[WC] Au₆InSn (P4/mmm): computed energy band gap = 0.0 eV
[rSCAN] ZrTiO4 (P21/m): computed energy band gap = 3.5 eV; vs measured: ZrTiO4 (alloy, Pbcn): band gap = 3.65 eV (diffuse reflectance at room temperature)
[DFT (PBE)] InGaPBi (R3m): computed energy band gap = 0.0 eV
[LDA (VWN)] TiNbAl₆ (Cmmm), -1% strain applied along the [100] axis: computed energy band gap = 0.0 eV
[LAK] lepidocrocite (HFeO₂) (Cmcm) (remark: not the ground state): computed energy band gap = 1.0 eV
[rSCAN] PbSi5 (P3m1): computed energy band gap = 0.0 eV
[PBEsol0] LaCuOSe (P4/nmm): computed energy band gap = 3.4 eV; vs measured: band gap = 2.8 eV (direct)
[HSE06@PBE] Li₆F₅Br (P2/m): computed energy band gap = 4.2 eV
[PBE+D3(BJ)] monoclinic Ga₂O₃: computed energy band gap = 2.2 eV; vs measured: band gap = 4.8 eV (approximate)
[GLLB-SC] vacancy-ordered double perovskite Rb₂SnBr₆ (Fm3̄m), keeping the Rb₂SnCl₆ lattice: computed energy band gap = 2.3 eV
[HSE06@PBE] Mg₂CdHgTe₄ (Cm), +2% equibiaxial strain in (010): computed energy band gap = 1.4 eV
[r2SCAN meta-GGA] Zr₃Al₃C₅ (P6₃/mmc), +3% strain applied along the [0001] axis: computed energy band gap = 0.0 eV; vs measured: unstrained Zr3Al3C5 (P63/mmc): band gap = 0 eV (metallic, no gap)
[DFT (PBEsol)] NbO₂ (P4₂/mnm), keeping the IrO₂ lattice: computed energy band gap = 0.0 eV; vs measured: unstrained NbO2 (I41/a): band gap = 0.88 eV
[GW (G₀W₀@PBE)] wurtzite GaAs: computed energy band gap = 0.9 eV; vs measured: GaAs (phase not stated): band gap = 1.42 eV (300 K, from Varshni fit)
[HSE06 hybrid DFT] WSSe (P6̄m2): computed energy band gap = 1.3 eV; vs measured: WSSe (P3m1): optical gap = 1.84 eV (film, 1 layer, photoluminescence band centre)
[r2SCAN meta-GGA] Ni₃Al (Fm3̄m): computed energy band gap = 0.0 eV; vs measured: Ni3Al (Cu3Au type, Pm-3m): band gap = 0 eV (a metal, no gap)
[HSE03] Cu₂BaGeO₄ (P3̄m1): computed energy band gap = 0.0 eV
[r2SCAN meta-GGA] rutile TiO2 (P42/mnm): computed energy band gap = 2.2 eV; vs measured: band gap = 3.0 eV (rutile, bulk)
[HSE06@PBE] BaSrPb₂O₆ (Imm2): computed energy band gap = 0.8 eV
[HSE06@PBE] Ga₃AlN₄ (Pm), (001) plane strained biaxially by +2%, remaining dimensions unchanged: computed energy band gap = 3.3 eV; vs measured: Al0.25Ga0.75N (alloy, amorphous): optical gap = 4.1 eV (film, from transmission cutoff near 300 nm, UV-visible transmission)
[DFT-LDA] GeTi₅C₅Sn (Cm): computed energy band gap = 0.0 eV
[PBE+U] K2AgFeF6 (Fm-3m), +1% uniaxial strain along [111] (remark: not the ground state): computed energy band gap = 1.8 eV
[DFT (PBE)] FeNiB₂ (Pmn2₁): computed energy band gap = 0.0 eV
[revPBE] Ta3Mo3N4 (P4mm), +4.5% shear strain between [001] and [110]: computed energy band gap = 0.0 eV
[HSE06@PBE] La₂GeBr₂, ultrathin sheet, in-plane εxx = εyy = +0.8%: computed energy band gap = 0.8 eV
[GLLB-SC] Sn₂ZrTiO₆ (Pmm2), -1.5% strain applied along the [010] axis: computed energy band gap = 2.7 eV
[GW (G₀W₀@PBE)] Al₃GaSb₄ (P4̄3m): computed energy band gap = 0.9 eV
[HSE06@PBE] LaYTaNbO₈ (P2), -0.75% equibiaxial strain in (001): computed energy band gap = 5.5 eV
[PW91] Ni2P (P-62m), on the lattice of Mn2P: computed energy band gap = 0.0 eV; vs measured: unstrained Ni2P (P-62m): band gap = 0 eV (metallic, no gap)
[HSE06 hybrid DFT] Al₂O₃ (R3̄), +1% strain applied along the [0001] axis: computed energy band gap = 7.7 eV; vs measured: unstrained Al2O3 (phase not stated): band gap = 9.0 eV
[HSE06@PBE] Ba5As3H (P63/mcm): computed energy band gap = 1.1 eV
[WC] GaAlN₂ (R3m), +0.75% strain applied along the [112̄0] axis: computed energy band gap = 2.6 eV